Calculated properties

At the PBEsol level, an Al_Zn center (site 2 of 3) in CaMg2Zn9 (C2/m) (sublattice concentration 1/27) shows a density of states within about 0.4 eV of the Fermi level of 0.281 states/eV per atom.

At the LDA level, Mn2Fe3Ni2 (C2/m) (remark: not the ground state; doubtful: it includes the strain energy of another functional's geometry) shows a formation energy of -0.01 eV per atom.

According to LDA, the (100) surface of Ag7Al (I4/mmm) (4.0 Å film) has a density of states within about 0.2 eV of the Fermi level of 0.334 states/eV per atom.

At the HSE06 level, the (001) surface of Sn2GeSi (P21/m) (20.9 Å film, hydrogen-capped) shows an ionization energy of 4.71 eV.

According to HSE06, titanium digermanide (P6222) has a formation energy of -0.42 eV per atom.

According to r2SCAN, the (11-20) facet of CrIr2Pd (R-3m) (13.4 Å slab) has a mean distance to the nearest neighbour of 2.514 Å, a distance between the film's outermost nuclei of 12.36 Å and a shortest distance between two atoms of 2.242 Å.

At the r2SCAN level, ordered Ba0.5Ca0.5 (R-3m) shows a lattice constant a of 4.183 Å and a lattice constant c of 20.93 Å.

At the HSE06 level, a C_N center in ScZr4N4 (I4/m) (sublattice concentration 1/16) shows a density of states within about 0.4 eV of the Fermi level of 0.278 states/eV per atom.

At the PBEsol level, orthorhombic potassium manganese fluoride (Pnma) (remark: not the ground state) shows a largest spin moment on one atom of 4.349 μB. When it is measured, the ordered moment is 4.8 μB (for Mn, give or take 0.2, at 10 K, by neutron diffraction, on a powder).

At the r2SCAN+rVV10 level, an atomically thin sheet of ScSbSe2Te (Cm) (1L nanosheet) shows a formation energy of -0.93 eV per atom.

At the LDA level, a Cu_Mg center in KMg4Sb3 (P4/mmm) (sublattice concentration 1/16) (remark: doubtful) shows a net spin moment of the cell of 0.152 μB and a largest spin moment on one atom of 0.049 μB.

According to HSE06, Ag4Si (Cc) has a density of states within about 0.4 eV of the Fermi level of 0.124 states/eV per atom.